Computed values

Within GGA-PBEsol, a neutral Se monovacancy (VSe) (site 3 of 3) in Cd₇S₄Se₃ in No. 160 (periodic cell with 42 atoms) is found to have a theoretical largest eigenvalue gap in the neighborhood of the Fermi level of 0.764 eV and a theoretical highest occupied to lowest unoccupied eigenvalue gap of 0.764 eV.
VZr₅HfSb₂ in No. 38 was studied in r²SCAN, where its bulk modulus B equals 111 GPa.
Within AM05, Mg₂SrBa₃S₄Br₄ in No. 38 (remark: doubtful: it includes the strain energy of another functional's geometry) is found to have a formation energy per atom of -2.08 eV per atom.
FeZrScSi₂ in No. 12 was studied in GGA-PBEsol, where its formation energy per atom equals -0.89 eV per atom.
Within r²SCAN, Te substituting for P in LiSrP in P4/nmm (1 in 16) is found to have a theoretical largest eigenvalue gap in the neighborhood of the Fermi level of 1.270 eV and a theoretical highest occupied to lowest unoccupied eigenvalue gap of 0.000 eV.
Al₂YbSi₂ in No. 164 was studied in GGA-PBEsol (remark: doubtful), where its density of states within about 0.2 eV of the Fermi energy equals 1.424 states/eV per atom.
Within r2SCAN+D3(BJ), an ultrathin sheet of TiCl₃ in No. 15 (1-layer) is found to have an IP of 5.68 eV.
The (100) surface of MgCd2Hg2S5 in I-4m2 (4.1 Å film) was studied in r2SCAN+D4, where its electron affinity χ equals 3.95 eV.
Within PET-MAD-S 1.6 (machine-learned potential), a (100)-oriented LaBaSi₂ surface in No. 63 (11.4-Å-thick slab) is found to have a surface energy per unit area of 1.04 J/m^2.
a (001)-oriented CuAg surface in No. 11 (17.9-Å-thick slab) was studied in GAM, where its vacuum work function equals 4.13 eV.
The (10-10) surface of Mg5Cu in P-62m (18.4 Å film) was studied in HSE (remark: doubtful: it includes the strain energy of another functional's geometry), where its surface energy per unit area equals 0.85 J/m^2.
ZnHgSe₂ in No. 31 was studied in mTASK (remark: doubtful), where its hole effective mass mh* harmonically averaged over directions equals 0.257 m_0.
Within DD-RSH-CAM, Zn substituting for Nb in InNbO4 in P2/c (1 in 4) (remark: doubtful) is found to have a theoretical largest eigenvalue gap in the neighborhood of the Fermi level of 1.676 eV.
Ti₂Te₃ in No. 148 was studied in r2SCAN+SOC, where its density of states within about 0.4 eV of the Fermi energy equals 0.738 states/eV per atom.
Within HSE, a (001)-oriented FeNb₈ surface in No. 69 (6.8-Å-thick slab) is found to have a total magnetic moment per atom of 0.15 μB/atom.
AlIrTaLi in No. 216 was studied in r²SCAN, where its electron band mass equals 0.33 m_0.
Ga₂AuPtLa in No. 129 was studied in WC (remark: doubtful: it includes the strain energy of another functional's geometry), where its formation energy per atom equals -0.85 eV per atom.
A Cu dopant on an Ir site (CuIr) in Pd₄IrMg₅ in No. 123 (site fraction 1/4) was studied in HSE, where its density of states within about 0.4 eV of the Fermi energy equals 0.230 states/eV per atom.
Within HSE, Hg₃CdSe₃Te in No. 160 is found to have a theoretical highest occupied to lowest unoccupied eigenvalue gap of 0.153 eV.
Within GGA-PBEsol, a (101)-oriented AlCu₄Y₅ surface in No. 123 (10.1-Å-thick slab) is found to have a vacuum work function of 3.51 eV.
Within LDA, the (11-20) surface of In3AlO6 in P-6m2 (3.4 Å film) is found to have an electron affinity χ of 5.14 eV.
La2LuNiAl3Ge2 in Amm2 was studied in GGA-PBEsol, where its mean atomic volume equals 20.3 Å³ per atom.
An ultrathin sheet of VHf₄S₈Se₂ in No. 8 (2 layers thick) was studied in HISS (remark: doubtful: the reference from which the result counts may be unsound), where its IP equals 6.88 eV.
Within EAM (force field), Ta₂Ti in No. 139 is found to have a mean atomic volume of 17.9 Å³ per atom.
Within r2SCAN+SOC, a Cl dopant on an O site (ClO) (next to 4 La) in Ir₂La₂O₇ in No. 227 (site fraction 1/28) is found to have a density of states within about 0.4 eV of the Fermi energy of 0.365 states/eV per atom.
CaF2 in Fm-3m was studied in rSCAN, where its theoretical bandgap energy equals 7.82 eV. When it is measured, the band gap is 11.8 eV.
Within HSE12s, the (010) surface of Fe5Sn in C2/m (8.2 Å film) (remark: doubtful: it includes the strain energy of another functional's geometry) is found to have a surface energy per unit area of 1.19 J/m^2.
a (100)-oriented Cd₂KF₅ surface in No. 71 (7.0-Å-thick slab) was studied in r2SCAN+D3(BJ)-ATM, where its surface energy per unit area equals 0.61 J/m^2.
A neutral Sc monovacancy (VSc) in AlInSc₂N₄ in No. 123 (32-atom supercell, referenced to the pure elements) was studied in SevenNet-l3i5 (machine-learned potential), where its defect formation enthalpy ΔHf equals 7.43 eV.
Within optPBE-vdW, Ag₈Ba₃ in No. 71 is found to have a density of states within about 0.4 eV of the Fermi energy of 0.382 states/eV per atom.
Within GGA-PBEsol, FeMn₂B₂ in No. 127 is found to have a density of states within about 0.4 eV of the Fermi energy of 0.826 states/eV per atom, a spin polarization P close to the Fermi level of 13.73 % and a maximum spin magnetic moment on a single atom of 1.533 μB.
The (100) surface of CoGaGe in P4/nmm (5.9 Å film) was studied in GGA-PBEsol (remark: doubtful), where its total magnetic moment per atom equals 0.05 μB/atom.